Calculated properties

1. cubic CeSn3O8 in Pm-3m: MACE-MPA-0 (machine-learned potential) (remark: doubtful: the cell is unstable against strain in DFT) shear modulus (Hill average) 43.81 GPa, Young's modulus (Hill average) 121.0 GPa, Poisson's ratio (Hill average) 0.381
2. TaCo2As2 in P-3m1: PBEsol lowest optical phonon at the zone centre (negative if imaginary) 123.1 cm⁻¹
3. MgCdZn3S5 in R3m: MACE-MPA-0 (machine-learned potential) lowest optical phonon at the zone centre (negative if imaginary) 36.70 cm⁻¹
4. monoclinic Ca2In3Sn in Cm: HSE06 density of states within about 0.2 eV of the Fermi level 0.318 states/eV per atom
5. orthorhombic Mg3Hf3Ir3InGa2 in Imm2: PBEsol formation energy -0.51 eV/atom
6. tetragonal Hf2TaNbGe2 in P-4m2: revTPSS calculated band gap 0.00 eV
7. 2H-tungsten diselenide in P63/mmc: GFN1-xTB (tight binding) (remark: doubtful: it relaxed to a cell whose proportions differ from the given one's by over 8%) volume 18.8 Å³/atom [lab value: volume 20.15 Å³/atom (diffraction)]
8. Nb4Rh4SbAs3 in P-43m: r²SCAN lowest optical phonon at the zone centre (negative if imaginary) 20.36 cm⁻¹
9. rhombohedral Ga5N2As3 in R3m: SevenNet-0 (machine-learned potential) volume 19.1 Å³/atom
10. rhombohedral In6AlAs6Sb in R3m, at 2 GPa: HISS+SOC calculated smallest direct gap 0.196 eV
11. rhombohedral Mg3Sb2O8 in R-3m: r2SCAN+rVV10 volume 11.8 Å³/atom
12. L12 NbRu3, -2.4% biaxial strain in the (111) plane: PBEsol volume 13.8 Å³/atom